DFT-PBEsol predicts that Br2 I1 Nb1 O1 in No. 12 has an electron effective mass m* of 2.10 m_e. MS-B86bl gives Al1 Nb1 in No. 65 a DOS near E_F (about ±0.2 eV) of 0.456 states/eV per atom, an average Fermi velocity of 5.295 10⁵ m/s, an orientationally averaged unscreened plasma frequency of 5.405 eV and a direction-averaged resistivity scaling figure of merit (ρ_0λ) of 11.81 10⁻¹⁶ Ω m². GLLB-SC gives Cd4 S1 Se2 Te1 in No. 115 (at 2 GPa) a calculated lowest direct bandgap of 1.320 eV. DFT-HSE06 gives Ge3 Si1 Ta8 in No. 89 a calculated band-gap energy of 0.00 eV. HSEsol gives Ba2 O9 V3 in No. 4 (under uniaxial strain of +2.25% in the [001] direction) a maximum local spin moment of 0.772 μ_B. PET-OMat-S (machine-learned potential) predicts that C4 Cr1 Nb3 in No. 221 has a lowest zone-centre optic mode frequency (negative when imaginary) of 110.7 1/cm. rVV10 gives Ta2O5 in Cmmm (+3.6% biaxial strain in the (100) plane) a calculated lowest direct bandgap of 2.755 eV. Experimentally, unstrained Ta2O5 (Amm2) has a band gap of 4.0 eV (powder, diffuse reflectance). DFT-PBEsol gives As2 Au2 Cs1 K3 in No. 6 a θ_D from the mean sound velocity of 135.6 K.